PbZn2Se3 (space group Immm), on the lattice of HgZn2Se3
functional: DFT-PBE
theoretical E_gap: 0.0 eV

LiCuSi (space group P6̄2m)
functional: DFT-PBE
V/N: 14 Å3/atom

gray antimony (Sb), +2% equibiaxial strain in (0001)
functional: SevenNet-0 (machine-learned potential)
lowest optical-branch frequency at the BZ center (negative for an imaginary mode): 88.10 cm^-1

Y6ScAlN8 (space group C2/m), -1% uniaxial strain along [001]
functional: SevenNet-0 (machine-learned potential)
E_strained − E_unstrained: 0.834 meV per atom
longitudinal stress in uniaxial tension (+) or compression (−): -1.964 GPa

CdZn₅Te₆ (space group Amm2)
functional: SevenNet-0+D3(BJ) (machine-learned potential)
remark: doubtful: it relaxed to a cell whose proportions differ from the given one's by over 8%
V/N: 34 Å3/atom

RuNiGeSi (space group P2₁/m), at the lattice parameters of CoNiGeSi
functional: DFT-PBE
average distance from each atom to its closest neighbor: 2.308 Å
mean Ru-site bond distance (CN = 6): 2.405 Å

cubic perovskite SrNbO3 (space group Pm-3m)
functional: DFT (LDA)
V/N: 13 Å3/atom
lab value: SrNbO3 (Pnma): volume 13.07 Å³/atom (diffraction)

antifluorite K2Se (space group Fm-3m)
functional: r²SCAN+D4
V/N: 37 Å3/atom
lab value: volume 37.69 Å³/atom (diffraction)

BAl₂As₂Sb (space group Cm)
functional: DFT-PBE
mean B-site bond distance (CN = 4): 2.230 Å

InGaZnO₄ (space group R3m)
functional: PET-MAD-S 1.6 (machine-learned potential)
V/N: 12 Å3/atom

NbTi₃Si₂Ge₂ (space group Pmmm), uniaxial strain ε = +2.25% along [010]
functional: PET-OMat-S (machine-learned potential)
V/N: 16 Å3/atom

MgGeSi₂P₄ (space group I4̄)
functional: DFT (LDA)
D(E) averaged from about 0.2 eV below to about 0.2 eV above EF: 0.224 states/eV per atom

SiO₂ (space group P3₁21), +2.4% equibiaxial strain in (0001)
functional: DFT-r2SCAN
V/N: 13 Å3/atom
lab value: unstrained SiO2 (P3221): volume 12.56 Å³/atom (298 K, diffraction)

moncheite (PtTe₂)
functional: DFT (LDA)
K0: 73 GPa

CuCdZn₂O₄ (space group Pm)
functional: MACE-MPA-0 (machine-learned potential)
K0: 61 GPa

TaNbCN (space group P3m1), -1.2% equibiaxial strain in (0001)
functional: DFT-PBE
D(E) averaged from about 0.2 eV below to about 0.2 eV above EF: 0.588 states/eV per atom
E_strained − E_unstrained: 2.658 meV per atom
half-trace of the in-plane stress tensor (compression negative): -2.716 GPa

HfAl₂ (space group Fd3̄m)
functional: DFT-PBEsol
D(E) averaged from about 0.2 eV below to about 0.2 eV above EF: 0.309 states/eV per atom
modulus of rigidity (Hill average): 98.18 GPa
isotropic Young's modulus in the Voigt–Reuss–Hill (VRH) scheme: 233.5 GPa
C11: 268.0 GPa
C12: 53.69 GPa
C44: 92.62 GPa

Ge-III, uniaxial strain ε = +2.4% along [110]
functional: CHGNet 0.3.0 (machine-learned potential)
remark: doubtful: it relaxed to a cell whose proportions differ from the given one's by over 8%
lowest optical-branch frequency at the BZ center (negative for an imaginary mode): 17.20 cm^-1

RhCo (space group R3̄m), -3% (112̄0) biaxial strain, out-of-plane dimension fixed
functional: DFT-PBEsol
average distance from each atom to its closest neighbor: 2.415 Å
minimum first-shell coordination distance d_min of Co: 2.341 Å
longest Co–X distance (X = first-shell neighbor): 2.600 Å

RuCo4Si10 (space group I4/mmm), +1% biaxial strain in the (001) plane
functional: DFT-PBE
relative change in the (001) interplanar spacing: -1.365 %

ordered Mg₀.₆Zn₀.₄O (space group R3̄m), uniaxial strain ε = -3% along [0001]
functional: DFT-PBEsol
E_strained − E_unstrained: 7.577 meV per atom
longitudinal stress in uniaxial tension (+) or compression (−): -8.423 GPa

cubic In₂Ge₂O₇, +2% (001) biaxial strain, out-of-plane dimension fixed
functional: DFT-r2SCAN
remark: doubtful
hole effective mass (harmonic mean over directions): 1.805 m0
E_strained − E_unstrained: 12.78 meV per atom

FeSeO₄ (space group Cmcm)
functional: DFT (LDA)
remark: not the ground state; doubtful: it includes the strain energy of another functional's geometry
formation enthalpy: -1.2 eV per atom

HfMoS₄, isolated sheet, biaxial in-plane strain ε = +1.5%
functional: DFT-PBEsol
average distance from each atom to its closest neighbor: 2.447 Å
out-of-plane distance between the outermost atoms: 3.127 Å
minimum first-shell coordination distance d_min of S: 2.420 Å
longest S–X distance (X = first-shell neighbor): 2.585 Å